Calculated properties

Crystal & Symmetry & System & Functional & Remark & Volume [Å³ per atom] & experiment \\
\hline
triiron silicide (Fe$_3$Si) & Fm$\bar{3}$m & - & hybrid DFT (HSE06) & - & 11.8 & volume = 11.34 Å³/atom (diffraction) \\
RuCo2Ni2Si10 & R3m & - & DFT (PBEsol) & - & 13.1 & - \\
Mn$_2$CoAl$_3$ & P4/mmm & (001)-plane biaxial strain: +1.5% & PET-OMat-S (machine-learned potential) & - & 12.8 & - \\
ordered Ga$_{0.5}$Al$_{0.5}$P & P3m1 & - & MS2 & - & 20.6 & - \\
NiAs-type TiTe & P63/mmc & - & BEEF-vdW & - & 21.5 & volume = 20.34 Å³/atom (diffraction) \\
ordered CdS₀.₂Se₀.₂Te₀.₆ & Cm, monoclinic & (001) biaxial strain, ε = +4.5% & DFT (r2SCAN) & - & 32.4 & - \\
bismuth monotelluride (BiTe) & P6$_3$/mmc & - & rSCAN & - & 41.5 & BiTe (P-3m1): volume = 33.94 Å³/atom (diffraction) \\
HgScAu & P63/mmc & - & DFT (r2SCAN) & - & 19.8 & - \\
Zr$_2$GeSb$_3$ & P$\bar{4}$m2 & - & DFT (r2SCAN) & - & 22.7 & - \\
Sc$_2$Pt$_8$P & P4/mmm & under 1.5 GPa & N12 & - & 15.3 & - \\
ordered In$_{0.75}$Ga$_{0.25}$As & I4/mmm & under 2 GPa & PET-OMat-S (machine-learned potential) & - & 22.1 & - \\
C7H7BrN2S & P-1 & at 1 GPa & PET-OMat-S+D3(BJ) (machine-learned potential) & - & 10.7 & C7H7BrN2S (P-1) at ambient pressure: volume = 11.90 Å³/atom (100 K, diffraction) \\
Ba$_2$Mg$_4$AlSn$_3$ & P$\bar{4}$m2 & - & PET-OMat-S (machine-learned potential) & - & 29.0 & - \\
CdAuF$_5$ & P$\bar{1}$ & (001)-plane biaxial strain: -1.5% & DFT (PBEsol) & - & 16.3 & - \\
germanium dioxide (GeO$_2$) & C2/m & -0.5% uniaxial deformation along [001] & DFT (PBEsol) & - & 21.4 & unstrained GeO2 (P42/mnm): volume = 9.26 Å³/atom (diffraction) \\
CdCuMg2O4 & Pmm2 & - & vdW-DF-cx & doubtful & 11.1 & - \\
LaPtAs & I4$_1$md & - & MACE-MPA-0 (machine-learned potential) & - & 23.1 & - \\
Sr2Au10AlGa & P-4m2 & - & DFT (r2SCAN) & - & 19.8 & - \\
In$_2$GaAs$_3$ & C2/m & - & DFT (r2SCAN) & - & 22.7 & - \\
Nb$_4$CrOsB$_4$ & P4/m & - & r2SCAN+rVV10 & - & 11.6 & - \\
Hf$_2$Al & Cmcm & - & MACE-MPA-0 (machine-learned potential) & - & 19.9 & - \\
La2CoIr3B4C2 & C222 & - & SevenNet-l3i5 (machine-learned potential) & - & 12.9 & - \\
BaPbTi2O6 & Amm2 & at 20 GPa & DFT (PBEsol) & - & 11.2 & - \\
Ti3Al & P63/mmc & +2.4% biaxial strain in the (10-10) plane & DFT (PBEsol) & - & 16.6 & unstrained Ti3Al (P63/mmc): volume = 16.72 Å³/atom (300 K, diffraction) \\
C$_{20}$H$_{14}$N$_2$O$_8$ & P$\bar{1}$ & under 2 GPa & r2SCAN+D4 & - & 8.6 & C20H14N2O8 (P-1) at ambient pressure: volume = 9.84 Å³/atom (296 K, diffraction) \\
stibnite antimony trisulfide & - & (100)-plane biaxial strain: -0.75% & rev-vdW-DF2 & - & 24.0 & unstrained Sb2S3 (Pnma): volume = 24.37 Å³/atom (diffraction) \\
Ca$_2$ZnSeO$_6$ & R$\bar{3}$ & - & hybrid DFT (HSE06) & - & 11.0 & - \\
ZnVPO$_6$ & Cm & - & r2SCAN-L & - & 11.6 & - \\
CrPt & P4/mmm & - & mBEEF & - & 13.8 & - \\
ordered In$_{0.25}$Al$_{0.75}$P & Amm2 & - & GFN1-xTB (tight binding) & - & 22.7 & - \\
C$_4$H$_6$I$_2$N$_2$Zn & Cmcm & under 0.5 GPa & r2SCAN+D3(BJ)-ATM & - & 16.2 & C4H6I2N2Zn (Cmcm) at ambient pressure: volume = 17.37 Å³/atom (220 K, diffraction) \\
AlB$_4$NP$_4$ & R3m & - & HISS & - & 11.8 & - \\